Computed values

Within PBEsol, Ba₃BiO (Pm3̄m) is found to have a compression modulus of 42 GPa. C₅V₃W₂ (P6̄m2) was studied in PBEsol+DMFT, where its long-time d-shell moment in the paramagnet (maximum over sites) equals 0.257 μ_B, its maximum short-time (τ = 0) d-shell moment equals 1.751 μ_B and its quasiparticle mass enhancement factor m*/m_b equals 1.212. AgAl₃CuPt (Pmm2) was studied in r2SCAN, where its ΔH_f equals -0.4 eV per atom. Within DD-r2SCANH, ScSeF (P63/mmc) is found to have a calculated bandgap energy of 2.0 eV. Mo₅Ta₄ (P3̄m1) was studied in TM, where its near-Fermi-level density of states (DOS, window half-width ≈ 0.2 eV) equals 0.581 states/eV per atom. BNi (Pnma) was studied in PBEsol, where its ΔH_f equals -0.3 eV per atom. Experiment gives BNi (Cmcm) a formation enthalpy of -46 kJ/mol (quoted from thermochemical reference data). Co₂GaTa (Fm3̄m) ((001) biaxial strain, ε = -3.6%) was studied in PET-OMat-S (machine-learned potential), where its average volume per atom equals 13 Å³ per atom. In experiments on unstrained Co2GaTa (Fm-3m), the volume is 12.99 Å³/atom (diffraction). Within PBEsol, C₃FLa₂NaO₉ (P6̄m2) is found to have a compression modulus of 97 GPa. Sr2ZnAl7 (P-4m2) was studied in SevenNet-0 (machine-learned potential), where its ΔH_f equals -0.2 eV per atom. Mg2SiTe4 (I-42m) was studied in revM11, where its calculated bandgap energy equals 6.7 eV. Within HSE06, Cs₂I₂OS₅ (Cm) is found to have a highest Γ-point phonon frequency of the simulation cell of 768.7 1/cm and a formation energy referenced to the R3m phases of CsIO₃ and CsIS₃ of 29.68 meV atom⁻¹. Within SCAN+rVV10, AgAuCuZn (F4̄3m) is found to have a near-Fermi-level density of states (DOS, window half-width ≈ 0.2 eV) of 0.270 states/eV per atom and an avg. Fermi velocity v_F of 12.86 10⁵ m/s. Within PET-OMat-S (machine-learned potential), Hf₂NPd (R3̄m) is found to have a frequency of the lowest Γ-point optical mode (negative values denote imaginary frequencies) of 72.75 1/cm. Within r2SCAN, O₁₂V₆W (R3̄) is found to have a ΔH_f of -2.5 eV per atom. AlInO₆W (P3̄1c) ((0001) biaxial strain, ε = +3%) was studied in r2SCAN, where its total (electronic + ionic) dielectric constant equals 27. wurtzite CdO ((101̄0) biaxial strain, ε = +3%) was studied in LDA, where its average volume per atom equals 16 Å³ per atom. When unstrained CdO (Fm-3m) is measured, the volume is 12.95 Å³/atom (diffraction). Within r2SCAN+D3(BJ), GaInSeTe (P3m1) is found to have an electron band mass of 0.13 m₀. Cs₂NaO₉Ta₃ (P3̄m1) was studied in MACE-MPA-0 (machine-learned potential), where its ΔH_f equals -2.6 eV per atom. Within r2SCAN, Br₂Cl₄Cs₂Ti (C2/m) is found to have an average volume per atom of 32 Å³ per atom. Within LDA, CuSe₂Y (P3m1) is found to have a calculated bandgap energy of 0.9 eV. Within r2SCAN+SOC, C₅Nb₂Si₂Ti (R3m) is found to have an average volume per atom of 12 Å³ per atom. Within PBEsol+D4, BaCuO2 (P4/mmm) is found to have an average volume per atom of 15 Å³ per atom. Al₆As₅Sb (C222) was studied in LDA, where its electron band mass equals 0.18 m₀. Within AK13, ordered Sc₀.₂Al₀.₈N (I4̄m2) is found to have an average high-frequency dielectric constant of 4.608, a zero-frequency electronic refractive index (directional average) of 2.147 and a signed birefringence (n_ε − n_ω) of 0.024. In the lab, Sc0.2Al0.8N (wurtzite, P63mc) shows a refractive index of 2.124 (film, at 1550 nm, in the basal plane, prism coupling).